First-principles data

Zn2Al2O5 (space group P63/mmc) (-3% biaxial strain in the (10-10) plane, other dimensions held) was studied in SevenNet-l3i5 (machine-learned potential), where its energy relative to the unstrained cell equals 25.27 meV/atom and its mean in-plane stress, positive in tension equals -13.56 GPa.
When W0.5Mo0.5Se2 (monolayer, P63/mmc) is measured, the optical gap is 1.57 eV (monolayer, 300 K, photoluminescence). ordered W0.5Mo0.5Se2 (space group P-6m2) was studied in GW (G0W0 from PBE), where its calculated band gap equals 1.3 eV.
Zr3Te4 (space group R-3m) was studied in rev-vdW-DF2, where its energy of formation equals -0.6 eV per atom.
AlBNP (space group P3m1) was studied in SCAN, where its energy of formation equals -0.9 eV per atom.
Ti2MoFe (space group P2/m) was studied in EAM (force field) (remark: doubtful: it relaxed to a cell whose proportions differ from the given one's by over 8%; without LO-TO splitting), where its top optical phonon equals 346 cm⁻¹.
SrMgOsO4 (space group I4mm) was studied in hybrid DFT (HSE06), where its calculated band gap equals 0.0 eV.
Experimentally, WSi2 (I4/mmm) has a highest zone-centre phonon of 450 cm⁻¹ (film, Raman scattering). Within DFT (PBE), α-WSi2 (-1.2% biaxial strain parallel to (001)) (remark: without LO-TO splitting) is found to have a top optical phonon of 441 cm⁻¹.
Within DFT (PBEsol), Nowotny–Juza LiZnP (-0.5% strain applied along the [001] axis) is found to have an energy relative to the unstrained cell of 0.250 meV/atom.
Within DFT (PBEsol), ordered Ba0.5Sr0.5ZrO3 (space group Pmm2) is found to have a mean electron mass of 0.57 electron masses.
sinoite (Si2N2O) (-1% strain applied along the [100] axis) was studied in HSE06@PBE, where its calculated band gap equals 6.5 eV.
GaAl2AsSb2 (space group P3m1) (-0.75% biaxial strain parallel to (0001)) was studied in DFT (PBE), where its lattice constant a equals 4.256 Å, its lattice constant c equals 10.53 Å, its density equals 4.444 g/cm³, its mean distance to the nearest neighbour equals 2.578 Å, its shortest distance from As to its first shell of neighbours equals 2.493 Å and its longest distance from As to its first shell of neighbours equals 2.566 Å.
Pb2Mg3S4Se (space group Imm2) was studied in DFT (PBEsol), where its volume equals 27 Å³ per atom.